Calculated properties

| formula | space group | case | functional | remark | result | experimental value |
|---|---|---|---|---|---|---|
| Cr4CoGaS8 | F-43m | - | r2SCAN | - | largest single-site spin moment (m_max) 2.830 μ_B | - |
| Zr4IrPt | P4/mcc | - | PBEsol | - | incompressibility 151 GPa | - |
| GeSe | R-3m | two-dimensional crystal, 2 monolayers | r2SCAN+rVV10 | - | conduction band minimum below the vacuum level 3.9 eV | GeSe (Pnma): electron affinity = 4.27 eV (ionisation energy less the band gap) |
| Pt2Fe2NiSi2 | Cm | - | r2SCAN | - | E_f -0.4 eV atom⁻¹ | - |
| cristobalite-type PNO | I212121 | arsenic on the phosphorus site (AsP), 1/12 substitution | r2SCAN | doubtful: the cell isn't fully relaxed | energy of substitution 3.3 eV | - |
| CaPtAs | P-6m2 | - | PBEsol | - | E_f -1.0 eV atom⁻¹ | - |
| Sr2In | P31m | magnesium on the indium site (MgIn) (6-fold site), 1/9 substitution | HSE06 | doubtful: it relaxed to a cell whose proportions differ from the given one's by over 8% | N(E) within ~0.4 eV of EF 0.741 states/eV per atom | - |
| Mo4Rh5Zn (101) surface | P4/mmm | film 8.1 angstroms in thickness | HISS | - | electron work function 4.2 eV | - |